Formula, Space group, Case, Functional, Remark, Result, observed
Na2ScTe2F, Cmmm, -, PBE, -, theoretical smallest direct gap 0.663 eV, -
NiW2 intermetallic, Fm-3m, keeping the NiCu2 lattice, MACE-MPA-0 (machine-learned potential), -, elastic constant C11 451.3 GPa; elastic constant C12 348.9 GPa; elastic constant C44 -60.78 GPa, -
Ni3GeSi, Cmcm, "[001], [100] shear strain component = +1.5%", PBEsol, -, mean distance to the nearest neighbour 2.316 Å; shortest distance from Ni to its first shell of neighbours 2.295 Å; longest distance from Ni to its first shell of neighbours 2.631 Å, -
HfZr2O6, Immm, -, LDA, -, lattice constant a 3.548 Å; lattice constant b 5.018 Å; lattice constant c 10.64 Å; density 8.009 g/cm³; mean distance to the nearest neighbour 2.165 Å; shortest distance from Hf to its first shell of neighbours 2.160 Å, -
MnP-type NiSi, -, +1% isotropic strain within the (001) plane, r2SCAN, -, density of states within about 0.2 eV of the Fermi level 0.260 states/eV per atom, -
hafnium zirconium selenide (HfZrSe4), Pc, -, PBE, -, volume 23.3 Å³ per atom, -
HfTiV2N4, P2/m, +3% biaxial strain in the (001) plane, MACE-MPA-0 (machine-learned potential), -, volume 9.9 Å³ per atom, -
lanthanum vanadium aluminum oxide (La2VAlO6), P4/mmm, -, SevenNet-0 (machine-learned potential), without LO-TO splitting, highest zone-center phonon 662 cm⁻¹, -
B1 MgS, -, "+3% biaxial strain parallel to (001), zero out-of-plane strain", GW (G0W0 from PBE), -, theoretical band gap 3.92 eV, -
NiCo2Al6 intermetallic, P4/mmm, 4 GPa, r2SCAN, -, density of states within about 0.2 eV of the Fermi level 0.435 states/eV per atom, -
Zn4Se3Te, Cm, -, PET-MAD-S 1.6 (machine-learned potential), -, volume 24.2 Å³ per atom, -
AgNa7O4, R-3m, -, PBE, -, formation energy -0.90 eV per atom, -
tin platinum sulfide (SnPtS4), P3m1, +1.6% isotropic strain within the (0001) plane, PBE0, -, theoretical band gap 1.90 eV, -
CsCl-type LuIr, -, -, PBEsol, -, volume 18.2 Å³ per atom, volume 18.50 Å³/atom (diffraction)
SnGe2O6, C2, -1% isotropic strain within the (010) plane, PBEsol, -, electron effective mass 0.37 electron masses, -
palladium nickel germanide (PdNi3Ge4), Pm, -0.8% uniaxial deformation along [100], revPBE, -, volume 14.8 Å³ per atom, -
B2NP, R3m, -, LDA, -, formation energy -0.45 eV per atom, -
Ni3Cu3Sn2 intermetallic, R-3m, -, MACE-MPA-0 (machine-learned potential), -, volume 13.6 Å³ per atom, -
Al4Sb3As, P-43m, -, PET-OMAD-S (machine-learned potential), -, formation energy -0.18 eV per atom, -
Lu3V8Ru3Ga intermetallic, Pm-3m, -, PBE, -, formation energy 0.16 eV per atom, -
NiAg3 intermetallic, Pnnm, -, PBE, -, volume 16.1 Å³ per atom, -
copper manganese oxide (CuMnO2), P-1, -, PBE, -, theoretical band gap 0.80 eV, -
GeTiO4, Cmmm, keeping the GeSiO4 lattice, r2SCAN0, -, theoretical smallest direct gap 4.297 eV, -
BiSb3SeTe5, Cm, -, r2SCAN+D3(BJ), -, formation energy -0.20 eV per atom, -